Computed values

Calculations on Ga$_{2}$PAs in P3m1 ((0001) plane strained biaxially by +0.8%) with PBEsol yield a cell volume per atom of 22 Å3/atom.
Calculations on Cu$_{2}$InAlO$_{4}$ in P2/m with PBE yield an electron effective mass m* of 0.55 mₑ.
With PET-OMat-S (machine-learned potential), we obtain for Cr$_{5}$Te$_{8}$ in P$\bar{3}$m1 (+2% (0001) biaxial strain, out-of-plane dimension fixed) a strain energy E$_{s}$ of 5.387 meV/atom and a direction-averaged in-plane stress σ$_{ip}$ (positive for tension) of 1.657 GPa.
Calculations on Mg$_{4}$ZnO$_{5}$ in I4/m with HSE06@PBE yield a calculated minimum direct band gap of 5.326 eV.
With PBEsol, we obtain for hafnium oxide in Pca2$_{1}$ (-0.8% strain applied along the [010] axis) a cell volume per atom of 11 Å3/atom. When unstrained HfO2 (P21/c) is measured, the volume is 11.53 Å³/atom (diffraction).
With PET-OMat-S (machine-learned potential), we obtain for sodium hydride in Fm$\bar{3}$m ((001) plane strained biaxially by -1%) (remark: without LO-TO splitting) a highest-frequency Γ mode without LO–TO splitting of 499 cm^-1. As measured, unstrained NaH (Fm-3m) has a highest zone-centre phonon of 500.3 cm⁻¹ (powder, zone-centre TO phonon).
Calculations on SrPb2TeO6 in Fm-3m with PBEsol yield a cell volume per atom of 15 Å3/atom.
With PBEsol, we obtain for MgCdZn8O10 in P3m1 (+1% uniaxial strain along [1-100]) (remark: doubtful: the gap is so narrow that the bands may be inverted) a hole effective mass (harmonic mean over directions) of 0.715 mₑ.
With PBEsol, we obtain for rutile (titanium dioxide) ((100) plane strained biaxially by -0.75%) a cell volume per atom of 10 Å3/atom. Measurements on unstrained TiO2 (P42/mnm) find a volume of 10.40 Å³/atom (diffraction).
With r2SCAN, we obtain for La2ScAlO6 in C2/m an electron effective mass m* of 0.90 mₑ.
With PBE0@PBE, we obtain for HfSn$_{3}$O$_{8}$ in P2/m (+2.4% (001) biaxial strain, out-of-plane dimension fixed) a calculated minimum direct band gap of 3.544 eV.
With GW (G0W0@PBEsol), we obtain for MoSTe in R3m (under 4 GPa) a calculated minimum direct band gap of 1.868 eV.
With PBE+U, we obtain for MnS$_{2}$O$_{6}$ in P2$_{1}$/c a magnetization M of 0.0 Bohr magnetons per atom.
With PBEsol, we obtain for NiFe in Pm$\bar{3}$m a cell volume per atom of 11 Å3/atom. When NiFe (P4/mmm) is measured, the volume is 11.49 Å³/atom (diffraction).
Calculations on cupric oxide in P4/nmm with LDA yield a cell volume per atom of 11 Å3/atom. In experiments on CuO (C2/c), the volume is 10.13 Å³/atom (diffraction).
With PBEsol, we obtain for cryolite-type sodium hexafluoroyttrate an electron effective mass m* of 0.58 mₑ.